When yuanjiangite (AuSn) (+4.5% shear strain between [0001] and [11-20]) is calculated with PET-OMat-S (machine-learned potential), the strain energy E$_s$ is 3.167 meV/atom and the shearing stress is 0.948 GPa.
When La$_2$V$_2$O$_9$ [C2/m, No. 12] (on the lattice of La2Ta2O9) is calculated with LDA, the theoretical energy band gap is 0.00 eV.
When BaCd4La [F-43m] is calculated with PET-MAD-S 1.6 (machine-learned potential), the polycrystalline shear modulus in the Voigt-Reuss-Hill approximation is 22.88 GPa, the Hill Young's modulus E$_H$ is 58.05 GPa, the elastic tensor component C$_{11}$ is 80.34 GPa, the elastic tensor component C$_{12}$ is 22.53 GPa and the elastic tensor component C$_{44}$ is 19.56 GPa.
When ordered W$_{0.8}$Mo$_{0.2}$N [Amm2, No. 38] (+2% uniaxial strain along [010], other dimensions held) is calculated with CHGNet 0.3.0 (machine-learned potential), the strain energy E$_s$ is 6.454 meV/atom and the applied uniaxial stress (σ > 0 for tension) is 9.183 GPa.
When Fe$_2$Co$_3$Pt$_3$ [P$\bar{4}$m2, No. 115] (+0.8% biaxial strain in the (001) plane) is calculated with CHGNet 0.3.0 (machine-learned potential), the strain energy E$_s$ is 0.266 meV/atom and the mean in-plane stress σ$_∥$ (positive = tensile) is 0.373 GPa.
We ran Stillinger-Weber (force field) on Zn$_3$S$_2$Se [C222, No. 21] (+1.2% uniaxial strain along [010]) (remark: doubtful: it relaxed to a cell whose proportions differ from the given one's by over 8%) and found that its strain energy E$_s$ is 0.275 meV/atom and its applied uniaxial stress (σ > 0 for tension) is 0.355 GPa.
We ran PBEsol on GaZn$_2$ [I4/mmm, No. 139] (on the lattice of GaAl2) and found that its density of electronic states g(E) within roughly 0.2 eV on either side of the Fermi level is 0.316 states/eV per atom.
When wurtzite ZnO [P6$_3$mc, No. 186] is calculated with PBE+D3(BJ), the atomic volume is 12.1 Å^3/atom. When it is measured, the volume is 11.90 Å³/atom (298 K, diffraction).